DFT results

According to HSEsol, lanthanum orthoniobate (LaNbO4) [Cmc2_1] has a calculated band gap of 4.4 eV. As measured, LaNbO4 (C2/c) has an optical gap of 4.35 eV (from a fit that allows for excitons, at an unstated temperature, by diffuse reflectance, on a powder).